YSc₅N₆ [Pmmm] (-0.8% (001) biaxial strain) was studied in DFT-PBEsol, where its volume equals 11.6 Å³ per atom.
TiMo₂NbO₈ [Immm] was studied in CHGNet 0.3.0 (machine-learned potential) (remark: doubtful: it relaxed to a cell whose proportions differ from the given one's by over 8%; without LO-TO splitting), where its highest zone-center phonon frequency equals 563 cm⁻¹.
Within DFT-PBE, In2GeSiO7 [Cm] (remark: doubtful) is found to have a hole mass (harmonic mean over directions) of 1.732 m_e.
Within PET-OMat-S (machine-learned potential), Ge7C [P3m1] is found to have a shear modulus (Hill average) of 43.62 GPa, a Young's modulus (Hill average) of 107.2 GPa, an elastic constant C11 of 121.2 GPa, an elastic constant C12 of 44.02 GPa, an elastic constant C13 of 25.44 GPa and an elastic constant C33 of 163.4 GPa.
Cu₂ZnSnS₄ [Pmn2₁] was studied in DFT-PBE, where its volume equals 20.4 Å³ per atom. In experiments on Cu2ZnSnS4 (I-4), the volume is 20.02 Å³/atom (293 K, diffraction).
ordered W₀.₅Mo₀.₅S₀.₇₅Te₁.₂₅ [Pm] was studied in r²SCAN+D3(BJ), where its mean electron effective mass equals 0.66 electron masses.
ordered Zr₀.₁₂₅Ti₀.₈₇₅N [C2/m] (under biaxial strain of +1% in the (001) plane, other dimensions fixed) was studied in DFT-PBEsol, where its density of states within about 0.4 eV of the Fermi level equals 0.406 states/eV per atom, its energy relative to the unstrained cell equals 3.911 meV/atom and its mean in-plane stress, positive in tension equals 6.620 GPa.
Within HSEsol, ordered Ga₀.₅Al₀.₅N [Pmc2₁] is found to have a calculated smallest direct gap of 4.124 eV.
Within GFN1-xTB (tight binding), GeSi₂N₄ [Pm] (+0.75% (100) biaxial strain) is found to have a volume of 11.9 Å³ per atom.
ordered W₀.₂₅Mo₀.₇₅Se₀.₇₅Te₁.₂₅ [Pm] (-1.5% (001) biaxial strain) was studied in r²SCAN+D3(BJ), where its lattice constant a equals 5.998 Å, its lattice constant b equals 3.364 Å, its lattice constant c equals 13.96 Å, its density equals 7.936 g/cm³, its mean distance to the nearest neighbour equals 2.645 Å and its shortest distance from Mo to its first shell of neighbours equals 2.595 Å.
Within MEAM (force field), FeMnNi [Fmm2] is found to have a shear modulus (Hill average) of 53.77 GPa and a Young's modulus (Hill average) of 145.2 GPa. Experimentally, FeMnNi (alloy, Fm-3m) has a shear modulus of 76.1 GPa (293 K).
ordered Na₀.₅Li₀.₅SbF₆ [R3̄m] was studied in HSE06@PBE, where its calculated band gap equals 7.18 eV.
Within GFN1-xTB (tight binding), GeSi3C3Sn [P3m1] is found to have an elastic Debye temperature of 496.0 K.
Within DFT (LDA), Na₂TiMoO₆ [R3] is found to have a formation energy of -2.59 eV per atom.
SbB₂As₃ [P6̄m2] (+2% (0001) biaxial strain) was studied in PBE+D3(BJ) (remark: doubtful: the k-mesh, or the interpolation on it, may be too coarse), where its mean distance to the nearest neighbour equals 2.229 Å, its shortest distance from Sb to its first shell of neighbours equals 2.632 Å and its longest distance from Sb to its first shell of neighbours equals 2.632 Å.
Within PET-OMat-S (machine-learned potential), ordered In₀.₂₅Ga₀.₇₅P₀.₇₅Sb₀.₂₅ [Pmm2] is found to have a bulk modulus of 59 GPa.
Within DFT-PBE, Fe5Pt [P-3m1] is found to have a formation energy of 0.08 eV per atom.
Within HSE06@PBE, ordered K₀.₅Li₀.₅Ta₀.₅Nb₀.₅O₃ [R3] is found to have a calculated smallest direct gap of 4.465 eV.
ordered Cd₀.₂₅Zn₀.₇₅O [Amm2] (+3% (001) biaxial strain) was studied in SevenNet-l3i5+D3(BJ) (machine-learned potential), where its lowest optical phonon at the zone centre (negative if imaginary) equals 57.50 cm⁻¹.
Within RPBE, Ni₂InSb [Immm] (pressure: 4 GPa) is found to have a volume of 16.1 Å³ per atom.
ordered Sc₀.₅Ga₀.₅N [C2/m] (under biaxial strain of +3% in the (001) plane, other dimensions fixed) was studied in DFT (LDA), where its calculated smallest direct gap equals 1.238 eV.
ordered Cd₀.₇₅Zn₀.₂₅S₀.₅Se₀.₅ [Pm] was studied in PET-OMat-S (machine-learned potential), where its volume equals 26.4 Å³ per atom.
Within DFT (LDA), Hf₂Ti₂TaN₅ [Imm2] is found to have a density of states within about 0.2 eV of the Fermi level of 0.414 states/eV per atom.
Lu2AlAs3 [P-6m2] was studied in DFT-PBE, where its formation energy equals -0.88 eV per atom.